Benchmark for Li3As (P63/mmc)

Volume. Calculations give 15.23 Å³/atom with PBEsol+D3, 15.63 Å³/atom with MS2, 15.83 Å³/atom with r²SCAN+U+rVV10, 15.79 Å³/atom with hybrid DFT (HSE06), 16.1 Å³/atom with DFT (PBE), 15.89 Å³/atom with r²SCANh, 15.69 Å³/atom with DFT (PBEsol), 15.95 Å³/atom with DFT (r2SCAN), 15.91 Å³/atom with PET-MAD-S 1.6 (machine-learned potential), 15.89 Å³/atom with BEEF-vdW, 15.17 Å³/atom with DFT-LDA, 14.77 Å³/atom with PET-OMat-S+D3(BJ) (machine-learned potential), 16.15 Å³/atom with WC and 15.98 Å³/atom with rSCAN. Measurements give 16.27 Å³/atom (diffraction).

Formation energy. Calculations give -0.715 eV/atom with DFT (PBEsol), -0.719 eV/atom with BEEF-vdW, -0.809 eV/atom with SCAN, -0.823 eV/atom with DFT (r2SCAN), -0.881 eV/atom with HSE06+D3, -0.756 eV/atom with PBEsol+D3, -0.801 eV/atom with hybrid DFT (HSE06), -0.721 eV/atom with PET-OMat-S (machine-learned potential), -0.827 eV/atom with rSCAN, -0.725 eV/atom with DFT (PBE), -0.815 eV/atom with r²SCAN+rVV10, -0.713 eV/atom with PET-OMAD-S (machine-learned potential), -0.844 eV/atom with r²SCANh and -0.815 eV/atom with r²SCAN+U+rVV10. In the lab it is -340 kJ/mol, or -0.881 eV/atom (formation enthalpy).

Lattice constant c. Calculations give 7.766 Å with DFT (r2SCAN), 7.79 Å with DFT (PBE) and 7.731 Å with DFT (PBEsol). Experiment gives 7.801 Å (Na3As type), 7.81 Å (Na3As type), 7.826 Å (hexagonal) and 7.88 Å (D0_18).

Lattice constant a. Calculations give 4.364 Å with DFT (PBE), 4.33 Å with DFT (PBEsol) and 4.342 Å with DFT (r2SCAN). Experiment gives 4.396 Å (hexagonal), 4.39 Å (Na3As type) and 4.387 Å (Na3As type).

Density. Calculations give 2.51 g/cm³ with r²SCAN+rVV10, 2.47 g/cm³ with DFT (PBE), 2.5 g/cm³ with r²SCANh, 2.77 g/cm³ with HSE06+D3, 2.533 g/cm³ with DFT (PBEsol), 2.52 g/cm³ with hybrid DFT (HSE06), 2.51 g/cm³ with r²SCAN+U+rVV10, 2.49 g/cm³ with DFT (r2SCAN) and 2.51 g/cm³ with SCAN. Experiment gives 2.42 g/cm³ (hexagonal, calculated from crystal structure).